First-principles data

AlBN₂ [P4̄m2, No. 115], +2% biaxial strain in the (110) plane, other dimensions held by DFT (PBEsol) => static permittivity 11.0
KLiNb₂O₆ [R32, No. 155] by DFT (PBEsol) => theoretical smallest direct gap 1.945 eV
GdCo3B2 [P6/mmm], +3% uniaxial strain along [0001], other dimensions held by SevenNet-l3i5 (machine-learned potential) => energy relative to the unstrained cell 7.128 meV/atom, uniaxial stress, positive in tension 6.824 GPa
Fe₃AsO₇ [R3m, No. 160], spins ferromagnetic by rSCAN => net moment 1.36 μB per atom
CoNiP₂ [P4/mmm, No. 123] by MACE-MPA-0 (machine-learned potential) => volume 11.4 Å³ per atom
PbSi₄C₅ [I4̄, No. 82] by r2SCAN meta-GGA => mean electron mass 0.34 electron masses
ordered GaTe₀.₅Se₀.₅ [R3m, No. 160] by PBEsol+D3 => lowest optical phonon at the zone centre (negative if imaginary) 50.73 cm⁻¹
NiAl₂In [P2/m, No. 10], -1.2% biaxial strain in the (001) plane by DFT (PBE) => longest distance from In to its first shell of neighbours 3.019 Å, strain normal to the (001) plane 1.023 %
RbKO [P4/nmm] by SevenNet-l3i5+D3(BJ) (machine-learned potential) => volume 24.3 Å³ per atom
WSnS₄ [P3m1, No. 156] by rVV10 => theoretical band gap 0.00 eV
ordered Hf₀.₅Zr₀.₅Se₂ [I4̄m2, No. 119], at 4.5 GPa by DFT (PBE) => volume 24.2 Å³ per atom
rutile manganese dioxide by DFT (PBE) => net moment 0.00 μB per atom
AlBAs2 [P-6m2] by PBE+D3(BJ) (remark: doubtful) => elastic constant C44 11.67 GPa, Poisson's ratio (Hill average) 0.286
CoCdCr₄O₈ [F4̄3m, No. 216], on the lattice of CoZnCr4O8 by HSE06 hybrid DFT => theoretical band gap 4.07 eV
CsTlAs₂F₁₂ [P1̄, No. 2] by WC => mean electron mass 1.10 electron masses
elpasolite Cs2NaBiF6 [Fm-3m] by r2SCAN meta-GGA => mean electron mass 1.47 electron masses
CoPd₃Ni₂ [Amm2, No. 38] by WC => density of states within about 0.2 eV of the Fermi level 1.456 states/eV per atom, spin polarisation near the Fermi level -77.99 %, largest spin moment on one atom 2.013 μB
hexagonal cesium magnesium chloride, +0.5% biaxial strain in the (0001) plane by PET-OMat-S+D3(BJ) (machine-learned potential) => volume 28.4 Å³ per atom
FeB4 [Pnnm] by rev-vdW-DF2 => density of states within about 0.4 eV of the Fermi level 0.363 states/eV per atom
HfGe₃O₈ [I4/mmm, No. 139] by r2SCAN meta-GGA => energy of formation -1.63 eV per atom
InGa3Al2N6 [Cm] by PET-MAD-S 1.6 (machine-learned potential) => energy of formation -0.86 eV per atom
W3SnSSe7 [P3m1], -1.6% biaxial strain in the (0001) plane by PBE+D3(BJ) => strain normal to the (0001) plane 0.591 %
Co₃Pd₂Ni₃ [Pm, No. 6], +2% biaxial strain in the (001) plane, other dimensions held by DFT (PBE) => net moment 1.03 μB per atom
PdNi2Si3 [P4mm], -2% uniaxial strain along [100] by DFT-LDA => density of states within about 0.4 eV of the Fermi level 0.274 states/eV per atom, energy relative to the unstrained cell 0.435 meV/atom, uniaxial stress, positive in tension -0.513 GPa
AuCuSn2 [R3] by DFT (PBE) => volume 21.6 Å³ per atom
ZrGeSi2O8 [I-4], -0.75% biaxial strain in the (001) plane by DFT (PBEsol) => strain normal to the (001) plane 0.999 %
BaSrHfSnO6 [I-4] by r2SCAN meta-GGA => theoretical band gap 4.87 eV
ordered GeS₀.₅Se₀.₅, freestanding sheet, +2% biaxial strain in its plane by HSE06 hybrid DFT => electron affinity 3.19 eV
hexagonal boron nitride, +2.4% uniaxial strain along [11-20] by rev-vdW-DF2 => volume 9.1 Å³ per atom [measured: unstrained BN (P63/mmc): volume 9.04 Å³/atom (diffraction)]
NbPI [P6̄m2, No. 187] by r2SCAN meta-GGA => density of states within about 0.2 eV of the Fermi level 0.486 states/eV per atom
NaLi₂CuTiSe₄ [P4̄2m, No. 111], at 1 GPa by SCAN => theoretical band gap 1.77 eV
GeSi11 [P-4m2], +3.6% biaxial strain in the (001) plane, other dimensions held by r2SCAN meta-GGA => theoretical band gap 0.47 eV